C2H5N3S2 in P21 by r2SCAN+rVV10 => net moment 0.00 μB per atom
LN-type ZnTiO3 by r2SCANh => net moment 0.00 μB per atom
GeSb2Te4 in R3m by HSE06+D3 => net moment 0.00 μB per atom
InSbTe in Pnma by r2SCAN+rVV10 => net moment 0.00 μB per atom
CaMnO3 in R-3 by r2SCAN+U => net moment 0.00 μB per atom
KPtAg in Imma by r2SCAN+rVV10 => net moment 0.00 μB per atom
La3SbN2 in Pmmn by r2SCANh => net moment 0.00 μB per atom
Be3N2 in P63/mmc by rev-vdW-DF2 => net moment 0.00 μB per atom
La2CoMnO6 in C2/m by r²SCAN => net moment 0.60 μB per atom [measured: La2CoMnO6 (P21/c): saturation moment per atom 0.568 μB (powder, 5 K, vibrating-sample magnetometry at 5 T)]
Hg4TeS3 in R3m by r2SCAN+rVV10 => net moment 0.00 μB per atom
Cu2MgSiSe2S2 in Pmn21 by HSE06+D3 => net moment 0.00 μB per atom
ScNi2In in Fm-3m by r²SCAN => net moment 0.00 μB per atom
HfGe2 in P6222 by r²SCAN => net moment 0.00 μB per atom
WO(PO4) in Pna21 by r2SCAN+U => net moment 0.14 μB per atom
ScSbTe3 in Pnma by r2SCAN+D4 => net moment 0.00 μB per atom
CuHg2AlS4 in I-4 by r2SCAN+rVV10 => net moment 0.00 μB per atom
LuMgPb in I4/mmm by r²SCAN => net moment 0.00 μB per atom
SrGa2Te4 in I-4 by HSE => net moment 0.00 μB per atom
rock salt HfB by r²SCAN => net moment 0.00 μB per atom
SrPd2As2 in I4/mmm by GGA-PBEsol => net moment 0.00 μB per atom
Zr3AlN in Cmcm by r²SCAN => net moment 0.00 μB per atom
Sr2GeO4 in P21/c by HSE => net moment 0.00 μB per atom
KTlBr4 in Pnna by HSE => net moment 0.00 μB per atom
Hf4GaC2 in Cmcm by r²SCAN => net moment 0.00 μB per atom